Calculations on ordered Zr$_{0.5}$Ti$_{0.5}$S$_{2}$ [#115] with PBE yield a calculated band gap of 0.21 eV.
With revPBE, we obtain for perovskite TiFeO$_{3}$ (remark: not the ground state) a calculated band gap of 0.00 eV.
Calculations on ordered Ge$_{0.5}$Si$_{0.5}$O$_{2}$ [#4] (at 12 GPa) with PBE yield a calculated band gap of 4.07 eV.
Calculations on ordered Mg$_{0.75}$Zn$_{0.25}$O [#65] (under biaxial strain of +2.4% in the (001) plane, other dimensions fixed) with HSE06+D3(BJ)-ATM yield a calculated band gap of 4.80 eV.
With GW (G₀W₀@LDA), we obtain for C2 Si1 Ti1 [#115] a calculated band gap of 0.98 eV.
Calculations on Al1 Ga1 O3 [#161] (uniaxial [1$\bar{1}$00] strain of +1%, laterally clamped) with HSE06 yield a calculated band gap of 5.66 eV. When Al1 Ga1 O3 (alloy, R-3c) is measured, the band gap is 6.45 eV (film, XPS energy-loss onset).
With PBE, we obtain for a freestanding sheet of titanium disulphide (remark: doubtful: the gap is so narrow that the bands may be crossed or inverted) a calculated band gap of 0.06 eV.
Calculations on a sheet of WMoS4 with HSE06 yield a calculated band gap of 2.24 eV.
With TASK, we obtain for Mg1 S1 Se1 Sn1 [#25] (remark: doubtful: the gap is so narrow that the bands may be crossed or inverted) a calculated band gap of 0.11 eV.
With rev-vdW-DF2, we obtain for manganese diiodide [#12] (uniaxially strained by +1.2% along [010]) a calculated band gap of 1.14 eV. As measured, MnI2 (P-3m1) has a band gap of 4.4 eV (film, 1 layer, scanning tunnelling microscopy and spectroscopy).
With PBE, we obtain for Co4HfZrSi4 [C2/m] (+1.5% uniaxial strain along [001]) a calculated band gap of 0.00 eV.
With HSE06@PBE, we obtain for InGa3Te2Se2 [P3m1] a calculated band gap of 0.83 eV.
With PBE, we obtain for Mo1 Nb1 Ru2 [#139] a calculated band gap of 0.00 eV.
Calculations on Cr3 N8 Nb2 Ti3 [#6] (under biaxial strain of +3.6% in the (010) plane, other dimensions fixed) with PBEsol yield a calculated band gap of 0.00 eV.
With HSE06@PBE, we obtain for BaSrZr2O6 [R3m] a calculated band gap of 5.20 eV.
Calculations on S5 Ta1 V1 [#12] with PBEsol yield a calculated band gap of 0.00 eV.